Calculated properties

| Formula | Space group | System | Theory | Result | experiment |
|---|---|---|---|---|---|
| ideal β-cristobalite GeO$_{2}$ | Fd-3m | - | DFT (LDA) | density 2.763 g/cm³ | GeO2 (phase not stated): density = 4.25 g/cm³ |
| Ge1 Te1 | - | nanosheet | r2SCAN+rVV10 | hole mass (harmonic mean over directions) 0.062 m_e | - |
| FeSi | P63/mmc | started as wurtzite | TPSS | net magnetic moment 0.83 μB/atom | FeSi (phase not stated): saturation moment per atom = 0.1 μB (5 K, disordered alloy, per Fe atom, magnetisation measurements) |
| Nb1 O4 V1 | P-4m2 | - | DFT-PBEsol | density 5.865 g/cm³; mean distance to the nearest neighbour 1.960 Å; lattice constant a 3.418 Å; lattice constant c 5.037 Å; mean distance from the V site to its 4 nearest neighbours 1.968 Å | - |
| Sn1 Te4 V1 | P2/m | - | DFT-HSE06 | calculated band gap 0.00 eV | - |
| Mo1 O8 Ta1 V1 | Cm | -2% uniaxial deformation along [001] | DFT-r2SCAN | hole mass (harmonic mean over directions) 2.249 m_e; energy relative to the unstrained cell 2.216 meV/atom; uniaxial stress, positive in tension -2.728 GPa | - |
| 6H-SiC | P63mc | +3% biaxial strain in the (0001) plane | PET-OMAD-S+D3(BJ) (machine-learned potential) | volume 10.7 Å³/atom | unstrained SiC (6-layer polytype, P63mc): volume = 10.36 Å³/atom (diffraction) |
| wurtzite GaAs | P63mc | - | DFT-PBE | elastic Debye temperature 318.8 K | GaAs (cubic, F-43m): Debye temperature = 344 K |
| Sn7Si | P3m1 | -1.5% biaxial strain in the (0001) plane | SCAN | energy relative to the unstrained cell 5.093 meV/atom; mean in-plane stress, positive in tension -1.664 GPa | - |
| Br2 Cl1 Cs1 Pb1 | P4/mmm | -1.5% uniaxial deformation along [100] | DFT-PBE | volume 41.1 Å³/atom | - |
| Hf1 O6 Sn1 Sr2 | P4/mmm | at p = 16 GPa | DFT-PBE | volume 12.9 Å³/atom | - |
| Br6 Ge1 K2 | P2$_{1}$/c | - | DFT-PBE | mean electron effective mass 0.64 m_e | - |
| C5 Ge3 Hf2 Si6 | P3m1 | - | rev-vdW-DF2 | density of states within about 0.4 eV of the Fermi level 0.236 states/eV per atom | - |
| Hf1 O4 Sn1 | Cmmm | - | PET-OMat-S+D3(BJ) (machine-learned potential) | lowest optical phonon at the zone centre (negative if imaginary) 59.75 cm⁻¹ | - |
| Cd1 O2 Sn1 | - | nanosheet | MACE-MPA-0 (machine-learned potential) | formation energy -1.08 eV/atom | - |
| S3 W1 | Pm-3m | at p = 4 GPa | GFN1-xTB (tight binding) | calculated band gap 0.00 eV | - |